compound; space group; method; result; measured
Rb5Te3; I4/m; hybrid DFT (HSE06); "calculated minimum direct energy gap 1.18 eV; calculated band gap with SOC 0.92 eV; calculated Eg^dir (with SOC) 1.05 eV"; -
monoclinic CeLiKS₃; P2₁/m; hybrid DFT (HSE06); "calculated minimum direct energy gap 2.38 eV; calculated band gap with SOC 2.15 eV"; -
tetragonal Zn₃MgTe₄; I4̄2m; GW (G0W0@r2SCAN); "calculated minimum direct energy gap 2.84 eV; quasi-particle pole strength at the valence band top 0.78; spectral weight of the quasiparticle peak at the CBM 0.80; calculated band gap with SOC 2.57 eV; calculated Eg^dir (with SOC) 2.57 eV"; Zn3MgTe4 (alloy, F-43m): band gap = 2.4 eV (UV-vis-NIR transmittance)
KPbBeBr5; C2/c; r2SCAN+rVV10; "calculated minimum direct energy gap 3.68 eV; calculated band gap with SOC 2.85 eV"; -
triclinic VO₂F; P1; hybrid DFT (HSE06); "calculated minimum direct energy gap 3.03 eV; calculated band gap with SOC 3.01 eV"; -
rhombohedral SnEu₂Br₆; R3̄m; hybrid DFT (HSE06); calculated minimum direct energy gap 1.71 eV; -
monoclinic MnZn₂O₃; Cc; hybrid DFT (HSE06); calculated minimum direct energy gap 1.86 eV; -
pyrochlore Ti₂Bi₂O₇; -; hybrid DFT (HSE06); "calculated minimum direct energy gap 3.90 eV; calculated band gap with SOC 3.38 eV; calculated Eg^dir (with SOC) 3.38 eV"; band gap = 2.9 eV (powder), band gap = 2.8 eV (pyrochlore, approximate)